DFT results

Calculations on a neutral Al monovacancy in VIrCoAl intermetallic in F-43m, #216 (32 atoms/cell) with r²SCAN yield a mean outward shift of the defect site's first shell of neighbours of -0.063 Å and a largest shift of a host atom of 0.104 Å.
With MS-B86bl, we obtain for an Al-for-Cr substitution (4-fold site) in chromium carbide (Cr₂₃C₆) in Fm-3m, #225 (1 out of 23) a density of states within about 0.4 eV of the Fermi level of 0.849 states/eV per atom.
With r²SCAN, we obtain for the (101) facet of Sc₂HfRu₃ intermetallic in P4/mmm, #123 (6.0 Å thick film) a density of states within about 0.2 eV of the Fermi level of 0.564 states/eV per atom.
Calculations on a Ga-for-Sn substitution in Pt₆PdSn intermetallic in P4/mmm, #123 (1 out of 4) with HSE06 yield a density of states within about 0.4 eV of the Fermi level of 0.707 states/eV per atom.
Calculations on the (11-20) facet of ZrAuGa intermetallic in P-6m2, #187 (4.3 Å thick film) with r²SCAN yield a mean distance to the nearest neighbour of 2.752 Å, a distance between the film's outermost nuclei of 2.641 Å and a shortest distance between two atoms of 2.702 Å.
Calculations on the AlSiP₃(001) surface in Pnma, #62 (9.1 Å thick film) with SOGGA yield an ionization energy of 5.1 eV.
Calculations on V₄O₉Br in Cm, #8 (closely spaced dopants) with PBEsol+DMFT (remark: doubtful: the result may have an error that comes from the set-up or the analysis) yield a largest lasting moment of a d shell in the paramagnet of 0.896 μB and a largest instantaneous moment of a d shell of 1.696 μB.
Calculations on a neutral Ni vacancy in RuNi2Al3 in P-3m1 (36-atom cell, from the pure elements) with r²SCAN yield a defect formation energy of 1.1 eV.
Calculations on Ru₂Co₂NiAl₅ intermetallic in R-3m, #166 with SevenNet-l3i5 (machine-learned potential) yield a bulk modulus of 197 GPa.
With HISS, we obtain for YRhAl₅ intermetallic in P4/mmm, #123 a bulk modulus of 105 GPa.
Calculations on a neutral Si monovacancy (site 5 of 9) in ordered Sn₀.₂₅Si₀.₇₅ in P3m1, #156 (48-site supercell, μ_Si at the Si-rich limit) with PET-OMAD-S (machine-learned potential) yield a defect formation energy of 1.4 eV.
Calculations on ZrSn₂S₂Se₄ in C2/m, #12 with r2SCAN+D3(BJ) yield a mean electron mass of 0.85 m_e.
With MACE-MPA-0 (machine-learned potential), we obtain for the (11-20) facet of Ti₂AgCu₃ intermetallic in P3m1, #156 (6.7 Å thick film) a surface energy of 1.2 J/m2.
Calculations on Cu₂BeGeSe₃Te in Cm, #8 with HSE06 (remark: doubtful) yield a computed band gap of 0.4 eV.
With HSE06, we obtain for a 2D sheet of TaMoSe₃Te an electron affinity of 5.0 eV.
Calculations on the (110) surface of Fe3Pt2Ni in P4/mmm (11.2 Å film) with HSE06 yield a density of states within about 0.2 eV of the Fermi level of 0.363 states/eV per atom, a spin polarisation near the Fermi level of -30.45 % and a largest spin moment on one atom of 3.637 μB.
With r²SCAN, we obtain for Hf₆PdIn₂ intermetallic in P-62m, #189 a lattice constant a of 8.078 Å and a lattice constant c of 3.396 Å.
Calculations on a neutral Te monovacancy in ordered CaTe₀.₇₅Se₀.₂₅ in Pm-3m, #221 (32 atoms/cell) with HISS yield a computed widest gap near the Fermi level of 1.897 eV and a computed gap between filled and empty levels of 0.970 eV.
With HSE06@PBE, we obtain for lanthanum bismuth indium oxide (LaBiIn₂O₆) in Pmn2₁, #31 a computed band gap of 4.0 eV.
Calculations on a Sn-for-vanadium substitution (10-fold site) in strontium vanadium oxide (SrV₃O₇) in Pmmn, #59 (1 out of 12) with HSE06 yield a computed widest gap near the Fermi level of 3.623 eV, a computed gap between filled and empty levels of 3.623 eV, a net spin moment of the cell of 11 μB and a largest spin moment on one atom of 0.774 μB.
With r²SCAN, we obtain for strontium copper platinum oxide (Sr₃CuPtO₆) in C2/c, #15 (remark: not the ground state) a lattice constant a of 9.346 Å, a lattice constant b of 9.743 Å and a lattice constant c of 6.687 Å. Experiment gives it a = 9.324, b = 9.729, c = 6.697 Å (293 K, neutron powder diffraction, on the paper's own axes).
Calculations on the (100) surface of YSc4N5 in C2/m (18.6 Å film) with MACE-MPA-0 (machine-learned potential) yield a surface energy of 2.6 J/m2.
Calculations on Sr₂CaMg₃ intermetallic in P4/mmm, #123 with LDA (remark: doubtful: it includes the strain energy of another functional's geometry) yield an energy of formation of -0.1 eV/atom.
With HISS, we obtain for a Lu-for-U substitution in uranium dialuminide (UAl₂) in Fd-3m, #227 (1 out of 8) (remark: doubtful: the cells may be in different spin or electronic states, so their differences needn't come from the stated change) a density of states within about 0.4 eV of the Fermi level of 0.459 states/eV per atom, a spin polarisation near the Fermi level of 8.95 %, a net spin moment of the cell of 19.24 μB and a largest spin moment on one atom of 2.672 μB.